{"compound": "indium monosulfide (InS)", "space_group": "P63/mmc", "method": "PBE+D3(BJ)", "atomic volume [Å3/atom]": 26.4, "observed": "InS (Pnnm): volume = 23.29 Å³/atom (diffraction)"}
{"compound": "Ge5Si3", "space_group": "P3m1", "system": "+1% biaxial strain in the (0001) plane", "method": "Tersoff (force field)", "atomic volume [Å3/atom]": 21.9}
{"compound": "thallium chloride (TlCl)", "space_group": "Cmcm", "method": "LDA", "atomic volume [Å3/atom]": 27.5, "observed": "TlCl (Pm-3m): volume = 29.68 Å³/atom (diffraction)"}
{"compound": "molybdenum mononitride (MoN)", "space_group": "P63/mmc", "method": "r2SCAN+D3(BJ)", "atomic volume [Å3/atom]": 9.9, "observed": "MoN (P63mc): volume = 10.01 Å³/atom (diffraction)"}
{"compound": "SnTi2Ba3O9", "space_group": "Cmmm", "system": "-2% (001) biaxial strain", "method": "PBE", "atomic volume [Å3/atom]": 13.3}
{"compound": "Si2CN4", "space_group": "Aea2", "system": "+1.2% (001) biaxial strain", "method": "PBE", "atomic volume [Å3/atom]": 13.8}
{"compound": "Ti2NbHfSi4", "space_group": "Pmmm", "system": "at a pressure of 7.5 GPa", "method": "PBEsol", "atomic volume [Å3/atom]": 14.5}
{"compound": "Al2BaB2O7", "space_group": "R32", "method": "r²SCAN", "atomic volume [Å3/atom]": 14.9}
{"compound": "NbSSe", "space_group": "P-6m2", "method": "GFN1-xTB (tight binding)", "atomic volume [Å3/atom]": 16.6}
{"compound": "TiZrSi4", "space_group": "Amm2", "method": "CHGNet 0.3.0 (machine-learned potential)", "atomic volume [Å3/atom]": 15.6}
{"compound": "AlGaPSb", "space_group": "R3m", "method": "rev-vdW-DF2", "atomic volume [Å3/atom]": 25.1}
{"compound": "B3N2Sb", "space_group": "P3m1", "method": "PET-OMat-S (machine-learned potential)", "atomic volume [Å3/atom]": 9.9}
{"compound": "Zn4MgS3Se2", "space_group": "R3m", "system": "-2.4% (0001) biaxial strain", "method": "PET-MAD-S 1.6+D3(BJ) (machine-learned potential)", "atomic volume [Å3/atom]": 20.4}
{"compound": "GeSi2N4", "space_group": "Pm", "method": "PET-OMAD-S (machine-learned potential)", "atomic volume [Å3/atom]": 11.1}
{"compound": "NbAlPb2O6", "space_group": "Pmm2", "system": "+0.75% (001) biaxial strain", "method": "PET-MAD-S 1.6 (machine-learned potential)", "atomic volume [Å3/atom]": 12.4}
{"compound": "ScF3", "space_group": "P-3m1", "system": "at 12 GPa", "method": "PBEsol", "atomic volume [Å3/atom]": 10.9, "observed": "ScF3 (Pm-3m) at ambient pressure: volume = 16.15 Å³/atom (300 K, diffraction)"}
{"compound": "Ru2SrBaO6", "space_group": "Amm2", "method": "MACE-MPA-0 (machine-learned potential)", "atomic volume [Å3/atom]": 13.2}
{"compound": "PtNi", "space_group": "P-6m2", "system": "+3.6% [0001] uniaxial strain", "method": "LDA", "atomic volume [Å3/atom]": 13.0}
{"compound": "TaScBa2O6", "space_group": "P4/mmm", "method": "SevenNet-0 (machine-learned potential)", "atomic volume [Å3/atom]": 14.4}
{"compound": "Ti3NbSi2Ge2", "space_group": "Pmmm", "system": "-0.75% [001] uniaxial strain", "method": "LDA", "atomic volume [Å3/atom]": 14.8}
{"compound": "NbScBa2O6", "space_group": "Pmm2", "method": "SevenNet-0 (machine-learned potential)", "atomic volume [Å3/atom]": 14.7}
{"compound": "infinite-layer FeSrO2", "space_group": "P4/mmm", "system": "alternating spin-up and spin-down (110) planes", "method": "PBE", "atomic volume [Å3/atom]": 14.0, "observed": "FeSrO2 (P4/mmm): volume = 13.84 Å³/atom (diffraction)"}
{"compound": "nonacobalt octasulfide (Co9S8)", "space_group": "Fm-3m", "method": "MACE-MPA-0 (machine-learned potential)", "atomic volume [Å3/atom]": 13.9, "observed": "volume = 14.39 Å³/atom (diffraction)"}
{"compound": "ZnHgSe2", "space_group": "P3m1", "system": "P3m1 configuration, 12% heteroatomic pairs", "method": "r²SCAN", "atomic volume [Å3/atom]": 26.1}